{"formula": "FeCo2Pt3Ni2", "sg": "P4mm", "xc": "SevenNet-0 (machine-learned potential)", "stiffness matrix element C44 [GPa]": 79.29, "Poisson's ratio (Voigt–Reuss–Hill average)": 0.364, "longitudinal wave velocity of the polycrystalline aggregate [km/s]": 4.331, "transverse wave speed c_T in a polycrystalline solid [km/s]": 2.000, "Θ_D (elastic) [K]": 286.5}
{"formula": "W₃SnS₄Se₄", "sg": "Pm", "xc": "OFR2", "density of states within about 0.4 eV of the Fermi energy [states/eV per atom]": 0.222}
{"formula": "Hf₂TiS₄Se₂", "sg": "C2/m", "case": "freestanding sheet, layer count 2", "xc": "HSE06+D3", "electron affinity (EA) [eV]": 5.22}
{"formula": "tetragonal barium yttrium tantalate", "case": "substitutional Ca impurity at the Y site, 1 out of 4", "xc": "DD-r2SCANH", "remark": "doubtful: the moment doesn't fit the electron count, so bands are partly filled on this k-mesh", "calculated largest E_g near the Fermi energy [eV]": 5.353, "calculated ε(lowest unoccupied) − ε(highest occupied) [eV]": 0.000, "M_tot per cell [Bohr magnetons]": 0.500, "maximum site-projected spin moment [Bohr magnetons]": 0.053, "experimental value": "undoped Ba2YTaO6 (Fm-3m): band gap 4.6 eV (powder, diffuse reflectance)"}
{"formula": "IrCo₃Ni₂(112̄0) slab", "sg": "P3m1", "case": "5.1 Å thick layer", "xc": "DFT (PBEsol)", "vacuum work function [eV]": 4.73}
{"formula": "W₂RuNi", "sg": "P4/mmm", "case": "substitutional Pd impurity at the Ni site, 1 out of 8", "xc": "SOGGA", "substitution energy E_sub [eV]": 0.10}
{"formula": "TiMnRhCo(110) slab", "sg": "F4̄3m", "case": "4.2 Å thick layer", "xc": "MACE-MPA-0 (machine-learned potential)", "surface energy σ [J m-2]": 1.80}
{"formula": "Ba₂IrO₄", "sg": "I4/mmm", "xc": "MACE-MPA-0 (machine-learned potential)", "formation enthalpy [eV per atom]": -2.01}
{"formula": "RuRh₄", "sg": "I4/m", "xc": "DFT (PBEsol)", "V/N [Å3/atom]": 13.5}
{"formula": "Fe4Co3Pd", "sg": "I41/amd", "xc": "DFT (r2SCAN)", "net magnetization [μ_B/atom]": 2.28}
{"formula": "HfSn₄S₆Se₄", "sg": "P3m1", "case": "neutral vacancy on the S sublattice (site 3 of 6), 45-atom simulation cell, with respect to the elemental phases", "xc": "HSE06+D3(BJ)", "remark": "doubtful: it includes the strain energy of another functional's geometry", "formation energy E_f [eV]": 1.98}
{"formula": "Ti₂AlC", "sg": "R3̄m", "case": "neutral vacancy on the Ti sublattice, supercell size: 28 atoms", "xc": "r2SCAN+D3(BJ)-ATM", "density of states within about 0.4 eV of the Fermi energy [states/eV per atom]": 0.476}